Within SevenNet-l3i5 (machine-learned potential), ZrWN2 in P-3m1 is found to have an elastic constant C44 of 102.9 GPa.
Cd3Hg3Be5ZnS12 in P31m was studied in r2SCAN meta-GGA, where its hole mass (harmonic mean over directions) equals 0.479 m_e.
ZrMoN2 in P-6m2 (at 5 GPa) was studied in DFT (PBEsol), where its change in volume equals -1.577 %.
Within DFT (PBE), MnFe2Pt3Ni6 in Pmm2 (remark: doubtful: it includes the strain energy of another functional's geometry) is found to have an energy of formation of -0.18 eV/atom.
Ag2HgSiO4 in Pc was studied in SevenNet-l3i5 (machine-learned potential), where its shear modulus (Hill average) equals 11.12 GPa and its Young's modulus (Hill average) equals 31.80 GPa.
Within rev-vdW-DF2, Ni2SSe in P3m1 is found to have a calculated band gap of 0.00 eV.
Within DFT (PBE), HgZnSTe in R3m is found to have a volume of 28.2 Å³/atom.
Re2SSeTe2 in P3m1 was studied in DFT-LDA, where its density of states within about 0.2 eV of the Fermi level equals 0.746 states/eV per atom.
Within DFT-LDA, WMoS2Se2 in P3m1 (+2% uniaxial strain along [11-20], other dimensions held) (remark: doubtful) is found to have a mean electron mass of 0.55 m_e.
Within DFT (PBEsol), InScO3 in R-3 (on the lattice of InGaO3) is found to have a mean distance to the nearest neighbour of 2.013 Å and a mean distance from the Sc site to its 6 nearest neighbours of 2.066 Å.
L12 YAl3 was studied in DFT (PBEsol), where its volume equals 18.8 Å³/atom.
Within PBE+D3(BJ), W3MoS3Se5 in P3m1 (-2.4% biaxial strain in the (0001) plane) is found to have a calculated band gap of 0.58 eV.
Within SevenNet-0+D3(BJ) (machine-learned potential), Na3AlGeSe in Ima2 is found to have a lowest optical phonon at the zone centre (negative if imaginary) of 56.16 cm⁻¹.
Within DFT (PBEsol), KLi3GeO4 in P-1 (-0.5% biaxial strain in the (001) plane) is found to have an energy relative to the unstrained cell of 0.369 meV/atom and a mean in-plane stress, positive in tension of -0.665 GPa.
Pt5InAl in P4/mmm was studied in PET-OMat-S (machine-learned potential), where its elastic constant C44 equals 59.72 GPa, its Poisson's ratio (Hill average) equals 0.366, its longitudinal speed of sound in a polycrystal equals 3.911 km/s, its transverse speed of sound in a polycrystal equals 1.796 km/s and its elastic Debye temperature equals 235.8 K.
Within PET-OMAD-S (machine-learned potential), SiGe in Pmma (-2% biaxial strain in the (100) plane) (remark: without LO-TO splitting) is found to have a top optical phonon of 488 cm-1. When Si0.5Ge0.5 (diamond-type random alloy, Fd-3m) is measured, the highest zone-centre phonon is 490 cm⁻¹ (film, 300 K, Raman scattering).